Within PBE+SOC, NaAuTe (P4/nmm) is found to have an E_form of -0.41 eV atom⁻¹.

Within PBEsol, ScYO3 (R3c) (-0.75% uniaxial strain along [0001]) is found to have a total energy per atom referenced to zero strain of 0.369 meV/atom and a σ_uniaxial (tensile > 0) of -1.104 GPa.

FeAl₂B₆ (C2/m) was studied in MACE-MPA-0 (machine-learned potential) (remark: without LO-TO splitting), where its highest optical phonon frequency at Γ equals 791 cm-1.

Li₂CuSb (F-43m) was studied in r²SCAN (remark: without LO-TO splitting), where its highest optical phonon frequency at Γ equals 360 cm-1.

rock-salt SnS (Fm-3m) was studied in PBE, where its density equals 5.020 g/cm^3, its average nearest-neighbour interatomic distance equals 2.921 Å, its lattice parameter a equals 5.843 Å and its average nearest-neighbor distance at the 6-coordinate Sn site equals 2.921 Å. Measurements on it find a = 5.8 Å (diffraction). Measurements on SnS (orthorhombic, Pnma) find a density of 5.08 g/cm³.

K2NiF4-type Sr₂TiO₄ (+1.5% biaxial strain in the (100) plane, other dimensions held) was studied in r²SCAN, where its theoretical E_g equals 2.39 eV. As measured, Sr2TiO4 (I4/mmm) has an optical gap of 3.46 eV (from a Tauc plot for an indirect gap, at an unstated temperature, by diffuse reflectance, on a powder).

Within PET-OMAD-S (machine-learned potential), Sn₂C₅Si (R3m) (remark: without LO-TO splitting) is found to have a highest optical phonon frequency at Γ of 1134 cm-1.

Within MACE-MPA-0 (machine-learned potential), MnCoB₂ (P2₁/m) (remark: not the ground state) is found to have an atomic volume of 7.7 Å3/atom.

Within PET-OMat-S (machine-learned potential), InGaAlAs₃ (P3m1) is found to have a bulk modulus of 57 GPa.

Within rSCAN, K3CoF6 (Fm-3m) is found to have a magnetization M of 0.40 μ_B/atom.

anatase-type SnO₂ was studied in PET-OMat-S (machine-learned potential), where its atomic volume equals 14.2 Å3/atom. In experiments on SnO2 (P42/mnm), the volume is 11.91 Å³/atom (diffraction).

SrCaCu₂Sb₂ (P-3m1) (+1% uniaxial strain along [0001]) was studied in PBE, where its mean transverse strain ε_trans equals -0.160 %.

Within PBEsol, ZrTiNb₂N₄ (C2/m) is found to have an electronic density of states near the Fermi level (within about 0.2 eV) of 0.343 states/eV per atom.

Sr₂HfRuO₆ (C2/m) (-1% biaxial strain in the (100) plane) was studied in PBEsol, where its magnetization M equals 0.20 μ_B/atom.

Within SevenNet-l3i5 (machine-learned potential), BaSrTi₂O₆ (P4/mmm) is found to have an atomic volume of 12.7 Å3/atom.

Sr3ZrHf2O9 (P4/mmm) was studied in CHGNet 0.3.0 (machine-learned potential), where its atomic volume equals 14.4 Å3/atom.